Simulation summary

With AM05, we obtain for WSi (space group P-6m2, hexagonal) a density of states N(E) averaged over approximately E_F ± 0.2 eV of 0.325 states/eV per atom and an average electron speed at the Fermi level of 4.885 10⁵ m/s.

With DFT-PBEsol, we obtain for vanadium(III) nitride (space group P-62m, hexagonal) a volume per atom of 9 Å^3/atom. Experimentally, VN (Fm-3m) has a volume of 8.82 Å³/atom (293 K, diffraction).

Calculations on cubic Laves phase Rh2Sr with DFT-PBEsol yield a volume per atom of 18 Å^3/atom.

Calculations on Al2InPAs2 (space group P3m1, trigonal) (-1.5% axial strain in the [1-100] direction) with DFT-PBEsol (remark: without LO-TO splitting) yield a highest phonon wavenumber at q = 0 (without LO–TO splitting) of 415 1/cm.

Calculations on bcc wolfram with DFT (r2SCAN) yield an electron-phonon mass enhancement parameter λ of 0.257 and an electronic mean free path ℓ at 300 K of 19.29 nm. Measurements on W (Im-3m) find an electron–phonon coupling constant of 0.25 (bcc).

Calculations on zinc-blende boron monophosphide with DFT-PBE yield a volume per atom of 12 Å^3/atom. As measured, BP (F-43m) has a volume of 11.77 Å³/atom (diffraction).

With DFT-PBE, we obtain for HfWRuC (space group P-6m2) (remark: doubtful: it includes the strain energy of another functional's geometry) an enthalpy of formation of -0.3 eV atom⁻¹.

Calculations on MoSi3C4 (space group P3m1) with PET-OMAD-S (machine-learned potential) yield a bulk elastic modulus of 213 GPa.

Calculations on 6H-SiC (space group P63mc) with PBE+D3(BJ) yield an electron effective mass of 0.49 m_0. As measured, it has an electron mass of 0.61 m_e (6H).

With PET-OMAD-S (machine-learned potential), we obtain for Nb4CN3 (space group P4/mmm, tetragonal) a lowest zone-center optical phonon frequency (negative if imaginary) of -206.1 1/cm.

Calculations on B2 MgAg (space group Pm-3m) with DFT-PBEsol yield a density of states N(E) averaged over approximately E_F ± 0.2 eV of 0.275 states/eV per atom, an average electron speed at the Fermi level of 13.25 10⁵ m/s, a directionally averaged bare plasma frequency of 8.523 eV and a ⟨ρλ⟩ (orientational average) of 9.055 10⁻¹⁶ Ω m².

With DFT-PBEsol, we obtain for Na (space group Im-3m) (+3.38% shear strain between [110] and [001]) an electron-phonon mass enhancement parameter λ of 0.184 and an electronic mean free path ℓ at 300 K of 38.51 nm. When unstrained Na (Im-3m) is measured, the electron–phonon coupling constant is 0.16 (empirical, from tunnelling, Tc and specific heat).